DFT results

At the GGA-PBE level, MgSiAs2 (R-3m) shows an atomic volume of 19.3 Å³ per atom.
According to rev-vdW-DF2, Sn$_5$O$_6$ (P2$_1$/c) has an atomic volume of 17.9 Å³ per atom.
According to GGA-PBEsol, YSc$_2$Al$_2$N$_5$ (R3m) (under biaxial strain of -1% in the (0001) plane) has an atomic volume of 10.5 Å³ per atom.
At the revPBE level, LiAuCl$_2$ (Amm2) shows an atomic volume of 23.3 Å³ per atom.
According to r²SCAN, In$_3$As$_2$Sb (P3m1) has an atomic volume of 30.7 Å³ per atom.
At the GGA-PBEsol level, ordered Ba$_{0.5}$Ca$_{0.5}$RuO$_3$ (P4/mmm) shows an atomic volume of 12.1 Å³ per atom.
According to PET-OMat-S (machine-learned potential), MoSb$_2$ (Pnnm) (under biaxial strain of -0.8% in the (001) plane) has an atomic volume of 24.2 Å³ per atom.
At the rev-vdW-DF2 level, MoWTe4 (P-3m1) shows an atomic volume of 25.4 Å³ per atom.
According to GGA-PBEsol, GaB3N2P2 (P3m1) has an atomic volume of 10.1 Å³ per atom.
At the GFN1-xTB (tight binding) level, SiGe (P-3m1) shows an atomic volume of 23.1 Å³ per atom.
At the CHGNet 0.3.0 (machine-learned potential) level, FeB-type titanium monoboride (under biaxial strain of +3% in the (100) plane) shows an atomic volume of 10.9 Å³ per atom. In experiments on unstrained TiB (Pnma), the volume is 10.67 Å³/atom (diffraction).
At the PBE+D3(BJ) level, ordered W$_{0.75}$Mo$_{0.25}$S$_2$ (Imm2) (under uniaxial strain of -2% in the [100] direction) shows an atomic volume of 17.1 Å³ per atom.